compound, symmetry, case, method, remark, result, experiment
calcium chloride (CaCl2), -, nanosheet, HSE06@PBE, -, ionization energy 9.2 eV, -
Hf2ZrTiO8, Cmmm, -, LAK, -, calculated Eg (direct) 3.180 eV, -
TaTiO4, Cmmm, -, DFT (PBE), -, total magnetic moment per atom 0.1 μB/atom, -
Sr6PbSnO2, P4/mmm, +1% uniaxial strain along [100], DFT-LDA, -, c 10.07 Å; D_calc 5.680 g cm⁻³; ⟨dNN⟩ 2.731 Å; shortest bond length from O to its first coordination sphere 2.512 Å; d_max from O to its first coordination shell 2.548 Å; mean ε_trans -0.195 %, -
CsCuO2, Cmcm, -0.75% biaxial strain in the (001) plane, DFT (PBEsol), -, calculated Eg (direct) 1.174 eV, -
SRO (SrRuO3), Imma, -, HSE03, -, max. atomic spin moment ms 1.165 μB, "SrRuO3 (Pnma): ordered moment = 1.4 μB (for Ru, at a low temperature, by neutron diffraction, on a powder)"
In3Ga, Cmmm, -1.5% biaxial strain in the (100) plane, DFT (PBEsol), -, electronic DOS in a window of about ±0.2 eV centered on the Fermi energy 0.396 states/eV per atom; ⟨σ∥⟩ (tension positive) -1.354 GPa, -
In2GaP3, I-4m2, -, PBEsol+D3, -, average volume per atom 23 Å³/atom, -
TaNbSe2Te2, P-6m2, -, DFT-LDA, -, electronic DOS in a window of about ±0.2 eV centered on the Fermi energy 1.061 states/eV per atom, -
Cd5MgS3Se3, P3m1, -, DFT (PBEsol), without LO-TO splitting, highest-frequency Γ mode without LO–TO splitting 360 cm^-1, -
RuNiGeSi, P4mm, -, revTPSS, -, calculated electronic band gap 0.0 eV, -
Li4Ti3Cr2O12, P-1, -, PBE+U, -, formation energy per atom -2.8 eV/atom, -
ZrAu, Pm-3m, on the lattice of TiAu, DFT-LDA, -, electronic DOS in a window of about ±0.2 eV centered on the Fermi energy 0.963 states/eV per atom; mean magnitude of the group velocity on the Fermi surface 5.123 10⁵ m/s, -
Sr3CuFe2O6, P4/mmm, +2.25% uniaxial strain along [100], MACE-MPA-0 (machine-learned potential), -, average volume per atom 14 Å³/atom, -
SnSi4C5, P3m1, -, DFT (PBE), -, cell parameter a 3.197 Å; c 13.15 Å; D_calc 4.152 g cm⁻³; ⟨dNN⟩ 1.912 Å; shortest bond length from Sn to its first coordination sphere 2.066 Å; d_max from Sn to its first coordination shell 2.209 Å, -
W2SSe2Te, P3m1, P3m1 order with 10% unlike pairs, rev-vdW-DF2, -, formation energy per atom -0.5 eV/atom, -
ZrSi3O8, Cmmm, on the lattice of GeSi3O8, B3LYP, -, calculated electronic band gap 5.4 eV, -
CdHgSe2, P3m1, +1.2% uniaxial strain along [1-100], PET-OMAD-S (machine-learned potential), -, lowest zone-center optical phonon frequency (negative if imaginary) 23.86 cm^-1, -
Ag3CuCl4, R-3m, -, PBE+D3(BJ), doubtful: it includes the strain energy of another functional's geometry, formation energy per atom -0.4 eV/atom, -
HfRhGe, P-62m, "+2.25% biaxial strain in the (0001) plane, other dimensions held", PET-OMAD-S (machine-learned potential), -, strain energy 17.71 meV per atom; ⟨σ∥⟩ (tension positive) 7.485 GPa, -
InGaNSb, Pmm2, -, TPSS, -, electronic DOS in a window of about ±0.2 eV centered on the Fermi energy 0.276 states/eV per atom; mean magnitude of the group velocity on the Fermi surface 7.672 10⁵ m/s, -
CuCo2GaO4, C2/m, +1.6% biaxial strain in the (100) plane, DFT-LDA, -, average volume per atom 10 Å³/atom, -
NiBi2S2Te2, -, nanosheet, DFT (PBEsol), doubtful, work function φ 4.6 eV, -
Mn3O2F4, Pmn2_1, -, DFT-LDA, -, total magnetic moment per atom 1.4 μB/atom, -